We ran PET-MAD-S 1.6 (machine-learned potential) on Ca₂MgAl₆C₆ in P3̄1m, trigonal and found that its lattice thermal conductivity at room temperature, averaged over x, y and z is 9.005 W/m·K, its κ_lat ⊥ c at room temperature is 10.44 W/m·K, its c-axis κ_lat at room temperature is 6.139 W/m·K and its isotopically pure lattice thermal conductivity κ_pure at room temperature, averaged over x, y and z is 9.149 W/m·K.

We ran DFT (PBEsol) on NaCl-type MgSe and found that its lattice thermal conductivity at room temperature, averaged over x, y and z is 11.98 W/m·K and its isotopically pure lattice thermal conductivity κ_pure at room temperature, averaged over x, y and z is 12.34 W/m·K.

When ordered Mg₀.₅Zn₀.₅O in P4/mmm, tetragonal (10 GPa) is calculated with PET-OMat-S (machine-learned potential), the lattice thermal conductivity at room temperature, averaged over x, y and z is 22.06 W/m·K, the κ_lat ⊥ c at room temperature is 22.82 W/m·K, the c-axis κ_lat at room temperature is 20.53 W/m·K and the isotopically pure lattice thermal conductivity κ_pure at room temperature, averaged over x, y and z is 22.85 W/m·K.

When Ga₃P₂Sb in I4̄m2, tetragonal ((001) in-plane biaxial strain of +0.8%) is calculated with PET-OMat-S (machine-learned potential), the lattice thermal conductivity at room temperature, averaged over x, y and z is 19.25 W/m·K, the κ_lat ⊥ c at room temperature is 22.33 W/m·K and the isotopically pure lattice thermal conductivity κ_pure at room temperature, averaged over x, y and z is 19.84 W/m·K.

When scheelite-type SrMoO₄ is calculated with PET-OMat-S (machine-learned potential), the lattice thermal conductivity at room temperature, averaged over x, y and z is 2.632 W/m·K, the κ_lat ⊥ c at room temperature is 2.818 W/m·K, the c-axis κ_lat at room temperature is 2.259 W/m·K and the isotopically pure lattice thermal conductivity κ_pure at room temperature, averaged over x, y and z is 2.680 W/m·K. In experiments on SrMoO4 (I41/a), the thermal conductivity is 0.04 W/(cm K) (scheelite, single crystal, along a), the thermal conductivity is 4.2 W/(m K) (in the basal plane, 300 K) and the thermal conductivity is 4.2 W/(m K) (tetragonal, single crystal, along c, 300 K).

We ran PET-MAD-S 1.6 (machine-learned potential) on CaMgS2 in R-3m and found that its lattice thermal conductivity at room temperature, averaged over x, y and z is 10.14 W/m·K, its κ_lat ⊥ c at room temperature is 9.439 W/m·K, its c-axis κ_lat at room temperature is 11.53 W/m·K and its isotopically pure lattice thermal conductivity κ_pure at room temperature, averaged over x, y and z is 10.57 W/m·K.

When zinc-blende InSb in F-43m is calculated with DFT (PBEsol), the lattice thermal conductivity at room temperature, averaged over x, y and z is 14.61 W/m·K and the isotopically pure lattice thermal conductivity κ_pure at room temperature, averaged over x, y and z is 14.71 W/m·K. As measured, InSb (F-43m) has a thermal conductivity of 0.17 W/(cm K) (273 K).

When LiZnSbO₄ in I4̄, tetragonal is calculated with DFT (r2SCAN) (remark: doubtful: two programs disagree under PBEsol), the lattice thermal conductivity at room temperature, averaged over x, y and z is 7.651 W/m·K, the κ_lat ⊥ c at room temperature is 5.381 W/m·K, the c-axis κ_lat at room temperature is 12.19 W/m·K and the isotopically pure lattice thermal conductivity κ_pure at room temperature, averaged over x, y and z is 7.722 W/m·K.

When TiPtSi in F4̄3m, cubic ((001) in-plane biaxial strain of -0.5%) is calculated with PET-MAD-S 1.6 (machine-learned potential), the lattice thermal conductivity at room temperature, averaged over x, y and z is 38.41 W/m·K, the κ_lat ⊥ c at room temperature is 37.95 W/m·K, the c-axis κ_lat at room temperature is 39.33 W/m·K and the isotopically pure lattice thermal conductivity κ_pure at room temperature, averaged over x, y and z is 39.82 W/m·K.

We ran PET-MAD-S 1.6 (machine-learned potential) on ordered Cd₀.₇₅Zn₀.₂₅S in P4̄3m, cubic and found that its lattice thermal conductivity at room temperature, averaged over x, y and z is 10.26 W/m·K and its isotopically pure lattice thermal conductivity κ_pure at room temperature, averaged over x, y and z is 10.80 W/m·K.

We ran DFT (r2SCAN) on Cu2HgSnTe4 in I-42m (remark: doubtful) and found that its lattice thermal conductivity at room temperature, averaged over x, y and z is 2.503 W/m·K and its κ_lat ⊥ c at room temperature is 2.705 W/m·K. In the lab, it shows a thermal conductivity of 1.1 W/(m K) (295 K, less the electrons' part, lattice part).

When ordered Mg₀.₅Cd₀.₅Te in P4̄m2, tetragonal is calculated with PET-MAD-S 1.6 (machine-learned potential), the lattice thermal conductivity at room temperature, averaged over x, y and z is 6.064 W/m·K, the κ_lat ⊥ c at room temperature is 6.263 W/m·K, the c-axis κ_lat at room temperature is 5.667 W/m·K and the isotopically pure lattice thermal conductivity κ_pure at room temperature, averaged over x, y and z is 6.221 W/m·K.

We ran PET-OMat-S+D3(BJ) (machine-learned potential) on TeO3 in R-3c (at 4 GPa) and found that its lattice thermal conductivity at room temperature, averaged over x, y and z is 54.95 W/m·K, its κ_lat ⊥ c at room temperature is 47.54 W/m·K, its c-axis κ_lat at room temperature is 69.78 W/m·K and its isotopically pure lattice thermal conductivity κ_pure at room temperature, averaged over x, y and z is 57.05 W/m·K.

We ran PET-OMat-S (machine-learned potential) on Al₃NPAs in Imm2, orthorhombic (+1% [010] uniaxial strain) and found that its lattice thermal conductivity at room temperature, averaged over x, y and z is 20.58 W/m·K and its isotopically pure lattice thermal conductivity κ_pure at room temperature, averaged over x, y and z is 20.58 W/m·K.

When ordered GeS₀.₅Te₀.₅ in Cm, monoclinic ((001) in-plane biaxial strain of +1%) is calculated with PET-MAD-S 1.6 (machine-learned potential) (remark: doubtful: it relaxed to a cell whose proportions differ from the given one's by over 8%), the lattice thermal conductivity at room temperature, averaged over x, y and z is 1.522 W/m·K and the isotopically pure lattice thermal conductivity κ_pure at room temperature, averaged over x, y and z is 1.534 W/m·K.

When CaAl₂C₂ in P3̄m1, trigonal is calculated with DFT (PBEsol), the lattice thermal conductivity at room temperature, averaged over x, y and z is 27.60 W/m·K, the κ_lat ⊥ c at room temperature is 32.18 W/m·K, the c-axis κ_lat at room temperature is 18.45 W/m·K and the isotopically pure lattice thermal conductivity κ_pure at room temperature, averaged over x, y and z is 28.38 W/m·K.

When Al₃P₂As in P4̄m2, tetragonal (1 GPa) is calculated with PET-OMat-S+D3(BJ) (machine-learned potential), the lattice thermal conductivity at room temperature, averaged over x, y and z is 38.52 W/m·K, the κ_lat ⊥ c at room temperature is 44.65 W/m·K, the c-axis κ_lat at room temperature is 26.28 W/m·K and the isotopically pure lattice thermal conductivity κ_pure at room temperature, averaged over x, y and z is 38.52 W/m·K.

We ran PET-OMat-S (machine-learned potential) on cubic CeO₂ ((001) in-plane biaxial strain of -1.6%) and found that its lattice thermal conductivity at room temperature, averaged over x, y and z is 15.23 W/m·K, its κ_lat ⊥ c at room temperature is 14.96 W/m·K, its c-axis κ_lat at room temperature is 15.77 W/m·K and its isotopically pure lattice thermal conductivity κ_pure at room temperature, averaged over x, y and z is 15.26 W/m·K. When unstrained CeO2 (Fm-3m) is measured, the thermal conductivity is 12.1 W/(m K) (typical insulator ceramic) and the thermal conductivity is 11.7 W/(m K) (320 K, sample density 6.20 g/cm3).

We ran DFT (r2SCAN) on anatase TiO₂ in I4₁/amd, tetragonal (remark: doubtful) and found that its lattice thermal conductivity at room temperature, averaged over x, y and z is 10.40 W/m·K, its κ_lat ⊥ c at room temperature is 12.25 W/m·K, its c-axis κ_lat at room temperature is 6.715 W/m·K and its isotopically pure lattice thermal conductivity κ_pure at room temperature, averaged over x, y and z is 10.44 W/m·K. In the lab, TiO2 (I41/amd) shows a thermal conductivity of 13.9 W/(m K) (film, 345 nm, in the basal plane, 295 K, beam-offset time-domain thermoreflectance) and a thermal conductivity of 4.3 W/(m K) (film, 345 nm, along c, 295 K, time-domain thermoreflectance). In the lab, TiO2 (anatase, I41/amd) shows a thermal conductivity of 5.7 W/(m K) (300 nm polycrystalline sputtered film, through-thickness, electrical conductivity below 3 S/m, pulsed light heating thermoreflectance).

When B₃As₂Sb in I4̄m2, tetragonal is calculated with PET-OMAD-S (machine-learned potential), the lattice thermal conductivity at room temperature, averaged over x, y and z is 207.1 W/m·K, the κ_lat ⊥ c at room temperature is 248.8 W/m·K and the isotopically pure lattice thermal conductivity κ_pure at room temperature, averaged over x, y and z is 232.0 W/m·K.

We ran PET-OMAD-S (machine-learned potential) on ordered Sc₀.₄In₀.₂Al₀.₄N in R3̄m, rhombohedral (4 GPa) and found that its lattice thermal conductivity at room temperature, averaged over x, y and z is 13.37 W/m·K, its κ_lat ⊥ c at room temperature is 15.13 W/m·K, its c-axis κ_lat at room temperature is 9.847 W/m·K and its isotopically pure lattice thermal conductivity κ_pure at room temperature, averaged over x, y and z is 13.38 W/m·K.

When ordered ZnS₀.₅Se₀.₅ in P3m1, trigonal is calculated with PET-OMAD-S (machine-learned potential), the lattice thermal conductivity at room temperature, averaged over x, y and z is 16.79 W/m·K, the κ_lat ⊥ c at room temperature is 17.76 W/m·K, the c-axis κ_lat at room temperature is 14.83 W/m·K and the isotopically pure lattice thermal conductivity κ_pure at room temperature, averaged over x, y and z is 17.56 W/m·K.

We ran PET-MAD-S 1.6+D3(BJ) (machine-learned potential) on zinc-blende GaN and found that its lattice thermal conductivity at room temperature, averaged over x, y and z is 234.0 W/m·K and its isotopically pure lattice thermal conductivity κ_pure at room temperature, averaged over x, y and z is 333.5 W/m·K. As measured, GaN (hexagonal, P63mc) has a thermal conductivity of 210 W/(m K).

We ran PET-MAD-S 1.6 (machine-learned potential) on defect chalcopyrite CdIn₂Te₄ (3 GPa) and found that its lattice thermal conductivity at room temperature, averaged over x, y and z is 2.654 W/m·K, its κ_lat ⊥ c at room temperature is 2.688 W/m·K, its c-axis κ_lat at room temperature is 2.588 W/m·K and its isotopically pure lattice thermal conductivity κ_pure at room temperature, averaged over x, y and z is 2.687 W/m·K. Experiment gives CdIn2Te4 (I-4) at ambient pressure a thermal conductivity of 1.2 W/(m K) (300 K).

When InGaZnO₄ in R3m, rhombohedral ((0001) in-plane biaxial strain of +1%) is calculated with PET-OMat-S (machine-learned potential), the lattice thermal conductivity at room temperature, averaged over x, y and z is 13.27 W/m·K, the κ_lat ⊥ c at room temperature is 15.46 W/m·K, the c-axis κ_lat at room temperature is 8.883 W/m·K and the isotopically pure lattice thermal conductivity κ_pure at room temperature, averaged over x, y and z is 13.50 W/m·K.

We ran r²SCAN+D3(BJ) on BSF in R3m, rhombohedral (remark: doubtful: two programs disagree under rev-vdW-DF2) and found that its lattice thermal conductivity at room temperature, averaged over x, y and z is 23.98 W/m·K and its κ_lat ⊥ c at room temperature is 34.67 W/m·K.

We ran PET-OMat-S (machine-learned potential) on SnSi7 in Pmm2 (at 1 GPa) and found that its lattice thermal conductivity at room temperature, averaged over x, y and z is 38.05 W/m·K and its isotopically pure lattice thermal conductivity κ_pure at room temperature, averaged over x, y and z is 40.83 W/m·K.

When beta-SrCN₂ in R3̄m, rhombohedral is calculated with DFT (PBEsol) (remark: doubtful), the lattice thermal conductivity at room temperature, averaged over x, y and z is 9.406 W/m·K, the κ_lat ⊥ c at room temperature is 9.090 W/m·K, the c-axis κ_lat at room temperature is 10.04 W/m·K and the isotopically pure lattice thermal conductivity κ_pure at room temperature, averaged over x, y and z is 9.440 W/m·K.

When rhombohedral GeTe ((0001) in-plane biaxial strain of -0.5%) is calculated with DFT (r2SCAN) (remark: doubtful: two programs disagree under PBEsol), the lattice thermal conductivity at room temperature, averaged over x, y and z is 3.639 W/m·K, the κ_lat ⊥ c at room temperature is 4.474 W/m·K and the isotopically pure lattice thermal conductivity κ_pure at room temperature, averaged over x, y and z is 3.758 W/m·K. Measurements on unstrained GeTe (R3m) find a thermal conductivity of 8 W/(m K) (300 K) and a thermal conductivity of 7 W/(m K) (300 K).

We ran DFT (PBEsol) on zinc-blende BeTe and found that its lattice thermal conductivity at room temperature, averaged over x, y and z is 85.74 W/m·K and its isotopically pure lattice thermal conductivity κ_pure at room temperature, averaged over x, y and z is 176.8 W/m·K.

We ran DFT (r2SCAN) on ScZnAlO4 in R3m (-3.6% uniaxial strain along [0001]) and found that its lattice thermal conductivity at room temperature, averaged over x, y and z is 16.40 W/m·K, its κ_lat ⊥ c at room temperature is 19.49 W/m·K, its c-axis κ_lat at room temperature is 10.24 W/m·K and its isotopically pure lattice thermal conductivity κ_pure at room temperature, averaged over x, y and z is 16.69 W/m·K.

We ran DFT (r2SCAN) on ordered Mg₀.₇₅Zn₀.₂₅O in P4̄3m, cubic (4 GPa) and found that its lattice thermal conductivity at room temperature, averaged over x, y and z is 44.22 W/m·K and its isotopically pure lattice thermal conductivity κ_pure at room temperature, averaged over x, y and z is 48.28 W/m·K.